formula & space group & system & method & remark & result & measured \\
\hline
tetragonal zirconium oxide & - & - & vdW-DF-cx & - & calculated minimum direct energy gap 4.152 eV & ZrO2 (tetragonal, P42/nmc): smallest direct gap 5.87 eV (film, nanostructure, 5 nm layers in Al2O3 nanolaminate, Al2O3 absorption subtracted, optical transmission and reflection) \\
orthorhombic NiFeB2(010) surface & No. 38 & 8.6 Å thick film & PET-OMat-S (machine-learned potential) & - & surface formation energy 2.8 J/m2 & - \\
rock-salt scandium antimonide(001) surface & No. 225 & 14.7 Å thick film & WC & doubtful: it includes the strain energy of another functional's geometry & surface formation energy 0.7 J/m2 & - \\
Ga4Al4SiGe3O20 & P1 & - & PBE & - & average nearest-neighbor distance around Si (CN = 4) 1.653 Å & - \\
orthorhombic B3As2Sb & No. 44 & - & LDA & - & lattice parameter a 3.461 Å; unit-cell parameter b 10.39 Å; c-axis lattice parameter 4.907 Å & - \\
trigonal SnHfS4 & No. 156 & - & HSE06 & - & calculated largest E_g near the Fermi energy 1.935 eV; calculated HOMO-LUMO gap 1.935 eV & - \\
C & R-3m & - & rev-vdW-DF2 & - & cell volume per atom 9 A^3/atom & C (Fd-3m): volume 5.67 Å³/atom (diffraction) \\
Ruddlesden–Popper Zr2Ba3O7 & - & V_Zr^0 center, 24 atoms/cell & PBE & - & total magnetic moment per cell 4 μB; maximum local spin moment 0.742 μB & - \\
Zn5S4Te & I-4m2 & (100) surface, 3.9 Å film & r2SCAN & - & ⟨d_NN⟩ 2.274 Å; film thickness measured between the outermost atomic centers 7.067 Å; minimum interatomic distance 2.233 Å & - \\
SiGe & Imm2 & (110) surface, 6.9 Å film, hydrogen-capped & PBE & - & ionization potential 4.7 eV & - \\
Mg7Ti & P-6m2 & - & PBE & - & DOS near E_F (about ±0.4 eV) 0.700 states/eV per atom; spin polarization around the Fermi energy 11.78 %; maximum local spin moment 1.082 μB & - \\
β-strontium disilicide(110) surface & No. 141 & 14.0 Å thick film & r2SCAN+D4 & doubtful: it includes the strain energy of another functional's geometry & surface formation energy 0.8 J/m2 & - \\
orthorhombic PtCo & No. 51 & - & MEAM (force field) & - & bulk modulus B 225 GPa & - \\
cubic Mg8SiGe3 & No. 221 & - & WC & - & cell volume per atom 22 A^3/atom & - \\
L12 PdAu3 & Pm-3m & - & PBEsol & - & cell volume per atom 16 A^3/atom & - \\
rock-salt MgSe & Fm-3m & (110) surface, 9.7 Å film & PBE & - & surface formation energy 0.7 J/m2 & - \\
monoclinic GaAgBr4 & No. 12 & - & PBE+D3(BJ) & - & mean interlayer spacing ⟨d⟩ 6.082 Å & - \\
orthorhombic Cd3SeTe2(010) surface & No. 44 & 13.5 Å thick film & PBEsol & - & surface formation energy 0.3 J/m2 & - \\
orthorhombic Zn3Tl & No. 71 & - & PET-MAD-S 1.6 (machine-learned potential) & - & highest phonon frequency at q = 0 for the cell used in the calculation 179.3 cm⁻¹ & - \\
rhombohedral AlIn3O6 & No. 146 & Li_i^0 center, 40-atom cell, μ_i = μ_i(pure element) & MACE-MPA-0 (machine-learned potential) & - & energy of formation -0.7 eV & - \\
hexagonal AlRh3 & No. 194 & Al_Rh^0 center, 24 atoms/cell & SCAN & - & DOS near E_F (about ±0.4 eV) 0.837 states/eV per atom & - \\
tetragonal NiCuBaAs2(100) surface & No. 119 & 6.3 Å thick film & PBE & - & DOS near E_F (about ±0.2 eV) 0.835 states/eV per atom & - \\
Gd4O4SeS & P2/m & - & SevenNet-l3i5 (machine-learned potential) & - & enthalpy of mixing ΔH_mix from the P-3m1 end members Gd2O2Se and Gd2O2S 4.470 meV per atom & - \\
GdFeO3-type SRO(001) surface & - & 8.4 Å thick film & PBE & - & magnetic moment 0.4 Bohr magnetons per atom & - \\